1. Zr3CN2 in P-3m1, neutral N-on-C antisite, 36-atom cell, from the pure elements: AM05 (remark: doubtful: it includes the strain energy of another functional's geometry) defect formation energy -1.90 eV
2. GaAl4P5 in Imm2, neutral Al vacancy (VAl) (site 1 of 2), supercell of 30 atoms: LDA (remark: doubtful) net spin moment of the cell 0.002 μB, largest spin moment on one atom 0.000 μB
3. InGaAlN3 in P3m1, (11-20) surface, 8.2 Å film: PBE+D3 ionization energy 5.24 eV
4. Zn3CdO4 in Pm-3m: MACE-MPA-0 (machine-learned potential) (remark: doubtful: the cell and its end members may not have kept one structure) energy of mixing from CdO and ZnO in the Fm-3m structure 86.42 meV/atom
5. HfSn2S4Se2, sheet: HSE06 (remark: doubtful) ionization energy 6.93 eV
6. W3MoN4 in Cm: PBE lattice constant a 7.621 Å, lattice constant b 2.872 Å, lattice constant c 7.647 Å
7. ScNb2VB4(0 1 0) surface in Amm2, 8.3 Å slab: PBEsol density of states within about 0.2 eV of the Fermi level 0.709 states/eV per atom
8. body-centered cubic Mo(1 1 0) surface, 15.6 Å slab: spline MEAM (force field) surface energy 2.62 J/m2; vs measured: Mo (bcc, Im-3m): mean surface energy = 2.2 J/m²
9. GaAl3B2N6 in Cm: PBE calculated widest gap near the Fermi level 3.082 eV, calculated gap between filled and empty levels 3.082 eV
10. BiSbTe3 in P2/m, 2D sheet, 2L: PBE+D3(BJ) ionization energy 4.81 eV
11. Pt2GeSi(0 1 0) surface in Pmc21, 6.1 Å slab: PBE mean distance to the nearest neighbour 2.388 Å, distance between the film's outermost nuclei 4.513 Å, shortest distance between two atoms 2.331 Å
12. 2H-SiC in P63mc: PBE0@PBE calculated smallest direct gap 5.701 eV; vs measured: SiC (cubic, F-43m): smallest direct gap = 6.0 eV (300 K)
13. Mg2CdZnO4(11-20) surface in P3m1, 5.0 Å slab: PBEsol mean distance to the nearest neighbour 1.938 Å, distance between the film's outermost nuclei 3.714 Å, shortest distance between two atoms 1.855 Å
14. wurtzite GaP: rSCAN volume 20.5 Å³/atom; vs measured: GaP (F-43m): volume = 20.24 Å³/atom (diffraction)
15. Al2AsSb in P3m1: PBEsol shear modulus (Hill average) 31.90 GPa, Young's modulus (Hill average) 81.44 GPa, elastic constant C11 107.0 GPa, elastic constant C12 41.29 GPa, elastic constant C13 31.04 GPa
16. SnPbSi4Ge6 in Pm, neutral Ge vacancy (VGe) (site 6 of 6), 24-atom simulation cell, with respect to the elemental phases: PBE defect formation energy 2.08 eV